Simulation summary

revPBE run on GaAlO3 in R32, No. 155 finished: volume = 10 Å³ per atom
GGA-PBEsol run on marcasite-type OsP2 finished: volume = 15 Å³ per atom; vs measured: volume = 14.45 Å³/atom (120 K, diffraction)
PET-OMAD-S (machine-learned potential) run on Mo3TlTe3 in P63/m finished: volume = 25 Å³ per atom; vs measured: volume = 25.20 Å³/atom (diffraction)
GGA-PBEsol run on Li4MgHg2Ge in R3m finished: volume = 17 Å³ per atom
GGA-PBEsol run on SrBaTi2O6 in P4/mmm finished: volume = 12 Å³ per atom
LDA run on 3C-SiC in F-43m finished: volume = 10 Å³ per atom; vs measured: volume = 10.35 Å³/atom (diffraction)
GGA-PBE run on Al2GaP2As in Imm2 finished: volume = 22 Å³ per atom
MACE-MPA-0 (machine-learned potential) run on cubic NaTaO3 in Pm-3m, No. 221 finished: volume = 13 Å³ per atom; vs measured: volume = 12.15 Å³/atom (diffraction)
PBE+D3(BJ) run on Ba2SrPbF4Cl2I2 in Pm, No. 6 finished: volume = 25 Å³ per atom
rev-vdW-DF2 run on PtNiS2 in R3m, No. 160 finished: volume = 16 Å³ per atom
r²SCAN run on Au2As2P in C2/m, No. 12 finished: volume = 22 Å³ per atom
PET-MAD-S 1.6 (machine-learned potential) run on Cs2SnPbCl3Br3 in Pm, No. 6 finished: volume = 37 Å³ per atom
GFN1-xTB (tight binding) run on ZrTi3O8 in Immm, No. 71 finished: volume = 10 Å³ per atom
PBE+D3(BJ) run on TaMoSe4 in Pmmn, No. 59 finished: volume = 20 Å³ per atom
PET-MAD-S 1.6 (machine-learned potential) run on SiC3 in C2, No. 5 finished: volume = 8 Å³ per atom
GGA-PBEsol run on MgCd2ZnO4 in P3m1, No. 156 finished: volume = 14 Å³ per atom
GGA-PBE run on α-cristobalite GeO2 in P41212 finished: volume = 16 Å³ per atom; vs measured: GeO2 (P42/mnm): volume = 9.23 Å³/atom (diffraction)
GGA-PBEsol run on In4GaP4As in Cm, No. 8 finished: volume = 25 Å³ per atom
r²SCAN run on Zr in Fm-3m finished: volume = 23 Å³ per atom; vs measured: Zr (Im-3m): volume = 23.72 Å³/atom (diffraction)
GGA-PBEsol run on RuCoNi2 in Cm finished: volume = 11 Å³ per atom
GGA-PBE run on CdInGaSe4 in I-4, No. 82 finished: volume = 28 Å³ per atom
GGA-PBE run on CoCu in C2/m, No. 12 finished: volume = 11 Å³ per atom
PET-MAD-S 1.6 (machine-learned potential) run on Ga5As4Sb in Cm, No. 8 finished: volume = 24 Å³ per atom
r²SCAN run on Rb2PdC2 in P-3m1 finished: volume = 27 Å³ per atom; vs measured: volume = 26.30 Å³/atom (diffraction)